First-principles data

r²SCAN run on NpGaGe2 (P4/mmm) finished: atomic volume = 19.3 Å3/atom
r2SCAN+U run on Li5Fe7O12 (C2) finished: ΔG(*OH) = 0.33 eV, overpotential for water oxidation to O₂ = 0.79 V, free energy change from *OH to *O = 2.02 eV, unsigned offset of the step free energy ΔG(OH → O) from 1.6 eV = 0.42 eV
r2SCAN+rVV10 run on InGa2Sb3 (Cc, #9) finished: theoretical density = 5.65 g/cc, decomposition energy (negative if stable) = 7 meV atom⁻¹, atomization energy per atom = 3.05 eV per atom
r2SCAN, against HSE06's band edges run on ZnIn2SnP4 (I-42m, #121), iron on the tin site finished: E_C − E_D = 1.39 eV, acceptor charge transition level referenced to the VBM = 0.33 eV, depth of the defect's deepest level from the nearer band edge = 0.33 eV, defect PL peak position = 1.02 eV, classical capture barrier = 2.38 eV
r2SCAN+rVV10 run on Cs13Nb2In6As10 (P-1) (remark: the magnetic order is undecided) finished: total magnetic moment per atom = 0.03 μB/atom
r²SCAN run on Ti2Ni21B6 (111) (Fm-3m, #225), different surface termination finished: surface energy per unit area = 2.48 J m⁻²
r²SCAN run on NaBaGe (Cmcm, #63) finished: shear modulus μ = 13 GPa, E = 31 GPa
r2SCAN+rVV10 run on Ga2AlSb3 (I-4m2) finished: atomic volume = 28.7 Å3/atom
r2SCAN+rVV10 run on Zn2GaO2N (100) (Cmc21, #36) finished: surface energy per unit area = 1.15 J m⁻²
HSE06 run on ordered CdTe0.875Se0.125 (F-43m, #216) finished: HSE06 hole complexity factor = 1.9, smallest principal hole effective mass (HSE06) = 0.53 m_0, m_h* in the heaviest direction (HSE06) = 0.53 m_0, minimum vertical separation between the two highest valence bands near the VBM (HSE06) = 0.00 eV, assured valence-band Fermi surface complexity factor N_v*K* from HSE06 = 1.9, assured hole density-of-states effective mass (HSE06) = 0.81 m_0
BEEF-vdW run on Gd3In5O12 (Ia-3d, #230) finished: atomic volume = 14.6 Å3/atom
r²SCAN run on Ni3CrTe4 (P-43m, #215) finished: shear modulus μ = 21 GPa, E = 54 GPa
the study of doping limits (r2SCAN+rVV10, against HSE06's band edges) run on ordered Mg0.25Hg0.75Te (P-43m, #215) finished: n-type dopability limit below the conduction-band minimum (CBM) = -0.28 eV, p-type pinning energy relative to the VBM = -0.04 eV, larger of the doping-limit offsets E_C − E_lim(n) and E_lim(p) − E_V = -0.04 eV
r2SCAN+rVV10 run on orthorhombic CaHfO3 finished: K_0 = 174 GPa
HSE06+D3 run on PbHfS3 (Pnma) finished: total magnetic moment per atom = 0.00 μB/atom
HSE06 run on Bi2MnTe4 (R-3m, #166) finished: calculated minimum direct energy gap = 1.19 eV; vs expt.: band gap = 0.17 eV (single crystal, 30 K, infrared interband onset)
the study of adsorption in BEEF-vdW (on RPBE's structures) run on Pd3Ge4 (10-11) (R-3m, #166), slab: large finished: BEEF-vdW error estimate for E_ads(H) = 0.19 eV, σ(E_ads) of CO from the BEEF-vdW ensemble = 0.14 eV, standard deviation of E_ads(H) − E_ads(CO) over the BEEF-vdW ensemble = 0.15 eV
r²SCAN run on Hf3Pb (I4/mmm, #139) finished: theoretical density = 13.86 g/cc, decomposition energy (negative if stable) = 20 meV atom⁻¹, atomization energy per atom = 5.60 eV per atom, electronic density of states at the Fermi level N(E_F) = 0.67 per eV per atom
vdW-DF3-opt2 run on PbSnS2 (Pmc21, #26) finished: total magnetic moment per atom = 0.00 μB/atom
r²SCAN run on La2Ni4ZnSi3 (P4mm, #99) finished: atomic volume = 16.6 Å3/atom
HSE06+D3 run on BiO(CH4N2)(CH4PO3N2)(CH5PO3N2)2(OH)2 (P1) finished: formation energy per atom = -0.79 eV per atom
r²SCAN run on Ti3SnB (Pm-3m, #221) finished: theoretical density = 5.69 g/cc, atomization energy per atom = 5.23 eV per atom, electronic density of states at the Fermi level N(E_F) = 0.637 per eV per atom
r2SCAN+U+rVV10 run on NiO(OH) (Cm, #8) finished: formation energy per atom = -0.99 eV per atom; vs expt.: NiO(OH) (phase not stated): formation enthalpy = -391.2 kJ/mol, or -1.014 eV/atom (298 K)
r²SCAN run on MnP-type NiSi (012), non-spin-polarized finished: surface energy per unit area = 1.82 J m⁻²